DFT results

According to r²SCAN, intermetallic Ta5Cu (space group P4/mmm, #123) has a cell volume per atom of 17 Å3/atom.

At the GGA-PBEsol level, Cd5HgSSe5 (space group R3) shows a CBM effective mass of 0.04 m_0.

According to PET-OMat-S (machine-learned potential), InAl2NSb2 (space group Cm, #8) has a minimum optical phonon frequency ω_min at the Γ point (imaginary modes negative) of 26.81 cm^-1.

According to GGA-PBEsol, potassium indium sulfide (KInS2) (space group P3m1, #156) has a minimum optical phonon frequency ω_min at the Γ point (imaginary modes negative) of 64.64 cm^-1, a mean electronic dielectric constant ε∞ of 5.274 and a n∞ (orientational average) of 2.296.

At the HSE level, Ti3GeN4O2 (space group P1, #1) shows an arithmetic mean of the Voigt and Reuss shear moduli of 36.31 GPa, a Hill-averaged Young's modulus of 97.56 GPa, a maximum phonon frequency at Γ (simulation cell) of 912.4 cm^-1, a formation energy referenced to the Cmc21 phases of Ge2N2O and Ti2N2O of 28.69 meV atom⁻¹, an isotropic Poisson ratio (VRH) of 0.343 and a longitudinal wave velocity of the polycrystalline aggregate of 6.890 km s⁻¹.

At the r²SCAN-L level, titanium indium boride (Ti2InB2) (space group Cmmm, #65) shows a heat of formation of -0.6 eV atom⁻¹.

At the GGA-PBEsol level, intermetallic IrCu (space group R-3m, #166) shows an orientationally averaged ρλ figure of merit of 5.292 10⁻¹⁶ Ω m², a product of resistivity and electron mean free path in the ab plane of 5.012 10⁻¹⁶ Ω m², a product of resistivity and electron mean free path along the c direction of 5.957 10⁻¹⁶ Ω m², an isotropic Poisson ratio (VRH) of 0.319, a longitudinal wave velocity of the polycrystalline aggregate of 5.056 km s⁻¹ and a transverse wave speed cT in a polycrystalline solid of 2.605 km s⁻¹.

At the r²SCAN level, KRhS2 (space group P-3m1) shows a cell volume per atom of 20 Å3/atom.

According to HSE, intermetallic La3Pt6Cu2Au (space group C2/m, #12) has a D(E) averaged from about 0.4 eV below to about 0.4 eV above EF of 0.205 states/eV per atom.

At the PET-MAD-S 1.6 (machine-learned potential) level, Ga5N4Sb (space group Imm2) shows a cell volume per atom of 14 Å3/atom.

At the GGA-PBEsol level, Hf4CN2 (space group I-4m2, #119) shows a D(E) averaged from about 0.2 eV below to about 0.2 eV above EF of 0.565 states/eV per atom, an arithmetic mean of the Voigt and Reuss shear moduli of 113.2 GPa, a Hill-averaged Young's modulus of 291.6 GPa, a c11 of 370.6 GPa, a c12 of 207.8 GPa and a c13 of 116.0 GPa.

According to GGA-PBEsol, intermetallic SrPdZn (space group P-6m2, #187) has a minimum optical phonon frequency ω_min at the Γ point (imaginary modes negative) of 93.89 cm^-1, a ρab (phonon-limited, 300 K) of 8.321 uOhm cm, a ρc (phonon-limited, 300 K) of 20.12 uOhm cm, an electron-phonon coupling constant λ of 0.246 and an electronic mean free path at T = 300 K of 14.46 nm.

According to GGA-PBEsol, Sc4TiO8 (space group C2/m) (+1.5% biaxial strain in the (010) plane, other dimensions held) (remark: without LO-TO splitting) has a highest optical phonon frequency at Γ of 685 cm^-1.

At the HSE level, Ag2ZnSiTe4 (space group I-4) shows a CBM effective mass of 0.13 m_0.

According to HSEsol, intermetallic TaVAu6 (space group Cmmm, #65) has a magnetic moment per atom of 0.3 μB/atom.

In experiments on Mg0.5Zn0.5O (alloy), the band gap is 4.5 eV (film, metastable solid solution). At the HSE level, MgZnO2 (space group Pmn21) (+0.8% biaxial strain in the (001) plane) shows a computed band gap Eg of 3.5 eV.

According to DFT-LDA, TiSiC2 (space group R3m, #160) (+1% biaxial strain in the (0001) plane) has a total energy per atom referenced to zero strain of 2.984 meV atom⁻¹ and an average in-plane normal stress (+ tensile, − compressive) of 4.168 GPa.

According to r²SCAN, MgHf2C (space group P63/mmc) has a computed band gap Eg of 0.0 eV.

According to PET-MAD-S 1.6 (machine-learned potential), Ga4Al3N5P2 (space group Cm, #8) has an arithmetic mean of the Voigt and Reuss shear moduli of 81.46 GPa, a Hill-averaged Young's modulus of 205.1 GPa, an isotropic Poisson ratio (VRH) of 0.259, a hardness (Vickers, empirical estimate) of 12.30 GPa, a longitudinal wave velocity of the polycrystalline aggregate of 7.530 km s⁻¹ and a transverse wave speed cT in a polycrystalline solid of 4.295 km s⁻¹.

At the GGA-PBEsol level, copper cadmium aluminum sulfide (CuCdAlS3) (space group Cm, #8) (-1% biaxial strain in the (001) plane) (remark: without LO-TO splitting) shows a highest optical phonon frequency at Γ of 465 cm^-1.

According to HSE, intermetallic MgNi2Cu3 (space group P6/mmm, #191) has a heat of formation of 0.0 eV atom⁻¹.

According to PET-OMat-S (machine-learned potential), ordered Al0.5Ga0.5PO4 (space group C2, #5) (remark: without LO-TO splitting) has a highest optical phonon frequency at Γ of 1174 cm^-1.

At the mTASK level, Ca3BeN2O (space group P4/mmm, #123) shows a computed band gap Eg of 3.0 eV.

At the DFT-LDA level, In4Al2PSb5 (space group P3m1, #156) shows a cell volume per atom of 30 Å3/atom.

At the r²SCAN+D3(BJ) level, Sn4Se3S3 (space group P2/m) shows a computed band gap Eg of 0.0 eV.

According to r²SCAN+rVV10, PdSiS3 (space group C2/m, #12) (-1.5% uniaxial strain along [010]) has a minimum optical phonon frequency ω_min at the Γ point (imaginary modes negative) of 52.55 cm^-1.

According to GGA-PBEsol, Ca2MgF6 (space group I4/mmm) has a heat of formation of -3.6 eV atom⁻¹.

At the PET-OMat-S (machine-learned potential) level, sodium calcium lanthanum bromide (NaCaLaBr6) (space group P3, #143) (-2.25% biaxial strain in the (11-20) plane) shows a cell volume per atom of 28 Å3/atom.

In the lab, Ti2N (I41/amd) shows a volume of 12.58 Å³/atom (diffraction). According to r²SCAN, titanium nitride (Ti2N) (space group P-3m1, #164) has a cell volume per atom of 12 Å3/atom.

At the GGA-PBEsol level, intermetallic NiPtPd8Bi2 (space group C2/m, #12) shows a D(E) averaged from about 0.4 eV below to about 0.4 eV above EF of 0.887 states/eV per atom, an arithmetic mean of the Voigt and Reuss shear moduli of 38.22 GPa, a Hill-averaged Young's modulus of 106.9 GPa, a maximum phonon frequency at Γ (simulation cell) of 202.6 cm^-1, a formation energy referenced to the C2/m phases of PtPd4Bi and NiPd4Bi of -0.937 meV atom⁻¹ and an isotropic Poisson ratio (VRH) of 0.398.

According to HISS, GeCl2 (space group P212121, #19) has a computed band gap Eg of 3.7 eV.

At the r²SCAN level, PtRhB2 (space group I-4m2) (at 4.5 GPa) (remark: without LO-TO splitting) shows a highest optical phonon frequency at Γ of 841 cm^-1.